DFT results

rhombohedral LaGaO$_{3}$ (R$\bar{3}$c, No. 167), start: r²SCAN by G0W0 from r²SCAN → smallest vertical quasi-particle gap at the G₀W₀ level with an r²SCAN reference 6.06 eV, ΔE$_{g}$ (direct minus fundamental, G0W0 from r²SCAN) 0.11 eV [experimental value: LaGaO3 (Pnma): band gap 4.4 eV]
TiNb3O6 (R-3), neutral O vacancy, O-rich by r²SCAN → formation energy E$_{f}$ 5.9 eV
Bi$_{8}$Se$_{3}$ (R$\bar{3}$m, No. 166) by r²SCAN+D4 → elongation of the equilibrium crystal shape 1, flatness of the minimum-surface-energy crystal shape 1.98, fraction of the Wulff shape covered by the predominant {hkl} family 48 %, weighted surface energy of the Wulff shape 0.35 J m⁻², formation energy of a 5 nm nanoparticle -0.087 eV per atom, equilibrium morphology sphericity 0.81
Zr$_{3}$Ga$_{3}$C$_{5}$ (P6$_{3}$/mmc, No. 194) by PBEsol → mean atomic volume 12 Å³ per atom
Zn2SnO4 (P4122) by DD-r²SCANH with spin-orbit coupling → difference between the lowest direct and fundamental band gaps (E$_{dir}$ − E$_{g}$) in DD-r2SCANH 0.00 eV
columbite TiO$_{2}$, vanadium interstitial by the study of a defect in HSE06 (with r²SCAN's lattice and size correction) → E$_{C}$ − E$_{D}$ (HSE06) 0.53 eV, depth of the deepest CTL from the closest band edge (HSE06 hybrid functional) 1.88 eV
rhombohedral BaTiO3 (R3m) by r²SCAN+rVV10 → net spin moment 0.0 μB/atom
Ni$_{5}$SbSe$_{2}$ (I4/mmm, No. 139) by r²SCAN+rVV10 → energy barrier for interlayer sliding 9.04 meV Å⁻², sliding energy barrier (higher value if there are two interlayer gaps) 9.04 meV Å⁻²
Sr2CaTi3O9 (P4/mmm), (110) surface, atoms: as cut, against: water by band alignment (HSE06, as a correction to r²SCAN+rVV10) → CBM energy above the H⁺/H₂ level at pH 7 (HSE06) -1.52 eV, band-edge overpotential for oxygen evolution χ(O₂) at pH 7 (HSE06) 3.66 eV, min(HER margin, OER margin) at pH = 7 from HSE06 -1.52 eV
Gd$_{2}$Zr$_{2}$O$_{7}$(211) (Fd$\bar{3}$m, No. 227) by the study of adsorption in HSE06 (starting from r²SCAN's structures) → ΔE$_{ads}$(CO) at the HSE06 level -0.47 eV
Hf2Ti3Ge4 (Pnma) by r²SCAN → modulus of elasticity in shear 95 GPa, elastic modulus (E) 234 GPa
Pr15LuI16O80 (C2) by r²SCAN (remark: 4f moments left out) → net spin moment 0.0 μB/atom
BaRh$_{2}$Si$_{9}$ (C2/c, No. 15) by a learned potential, on slabs that it relaxed and DFT didn't → average surface energy of the equilibrium crystal shape from slabs relaxed with a machine-learned potential rather than DFT 1.40 J m⁻², fractional contribution of the dominant facet family to the Wulff surface area, using MLFF-relaxed rather than DFT-relaxed slabs 13 %, equilibrium crystal shape (ECS) flatness (slabs relaxed by ML potential, not DFT) 1.07, elongation of the equilibrium crystal shape from slabs relaxed with a machine-learned potential rather than DFT 1.041, Wulff shape sphericity (MLIP-relaxed slabs, no DFT relaxation) 0.97
La4GeSe3 (I4/mmm) by PBEsol → formation enthalpy -1.8 eV per atom
BiRu$_{2}$O$_{6}$(0001) (P$\bar{3}$1m, No. 162) by r²SCAN → IP 4.3 eV
HfZr$_{2}$N$_{4}$(100) (Pnma, No. 62) by r²SCAN → IP 5.5 eV